First-principles data

At the GFN1-xTB (tight binding) level, Al4P2AsSb [P-42m] (-3.6% uniaxial strain along [110]) shows a lowest optical phonon at the zone centre (negative if imaginary) of 40.28 cm⁻¹.
At the WC level, ordered Sn₀.₅Ge₀.₅S [R3̄m] shows an energy of formation of -0.51 eV/atom.
At the r²SCAN level, TiMoN [R3m] (remark: doubtful: it includes the strain energy of another functional's geometry) shows an energy of formation of -0.88 eV/atom.
At the PBEsol level, Fe₂PtPd₃Ni₂ [Amm2] (uniaxially strained by +3.6% along [010]) shows a volume of 13.1 Å³/atom.
According to MACE-MPA-0 (machine-learned potential), ordered Hf₀.₅Zr₀.₅GeO₄ [I4̄] has an elastic constant C44 of 72.73 GPa.
At the PBEsol level, Pb₃Ti₂SnO₉ [P4mm] (biaxially strained by +0.75% in the (001) plane) shows a volume of 12.9 Å³/atom.
At the PET-OMAD-S (machine-learned potential) level, LaPt₅ [P6/mmm] (uniaxially strained by +0.8% along [11̄00]) shows a volume of 18.5 Å³/atom. In the lab, unstrained LaPt5 (P6/mmm) shows a volume of 18.42 Å³/atom (diffraction).
At the PBE level, ordered Ge₀.₅Si₀.₅O₂ [Cmmm] (biaxially strained by +1.5% in the (001) plane) (remark: without LO-TO splitting) shows a top optical phonon of 826 cm-1.